First-principles data

According to PBEsol, GaBNSb (P3m1) (ε_biax = +1.2% in the (0001) plane) has an intrinsic resistivity at 300 K of 46 μΩ cm.

According to r²SCAN, the ruthenium boride RuB2 (Pmmn) (ε_biax = +1% in the (010) plane) has an intrinsic resistivity at 300 K of 31 μΩ cm. In experiments on unstrained RuB2 (orthorhombic layered, puckered boron honeycomb, Pmmn), the resistivity is 22.5 μΩ cm (315 K, electrical transport).

According to PBEsol, MoTa2VC3 (R3m) has an intrinsic resistivity at 300 K of 55 μΩ cm.

At the r²SCAN level, intermetallic BaPdZnGa (R3m) shows an intrinsic resistivity at 300 K of 37 μΩ cm.

At the r²SCAN level, intermetallic CuGaZn (P4/nmm) shows an intrinsic resistivity at 300 K of 6 μΩ cm.

At the PBEsol level, intermetallic LaIrIn5 (P4/mmm) shows an intrinsic resistivity at 300 K of 14 μΩ cm.

According to r²SCAN, intermetallic Zr2MoAu (Fm-3m) has an intrinsic resistivity at 300 K of 21 μΩ cm.

At the r²SCAN level, intermetallic TiRh2Pd (P4/mmm) shows an intrinsic resistivity at 300 K of 14 μΩ cm.

According to r²SCAN, the barium strontium gold germanide BaSrAuGe (R3m) (at the lattice parameters of BaSrCuGe) has an intrinsic resistivity at 300 K of 48 μΩ cm.

According to r²SCAN, intermetallic TaRuIrRh (Pmmm) has an intrinsic resistivity at 300 K of 11 μΩ cm.

At the r²SCAN level, intermetallic WIr2Ga (P4/mmm) (at the lattice parameters of TaIr2Ga) shows an intrinsic resistivity at 300 K of 9 μΩ cm.

According to PBEsol, intermetallic LuZnAl (Imma) has an intrinsic resistivity at 300 K of 19 μΩ cm.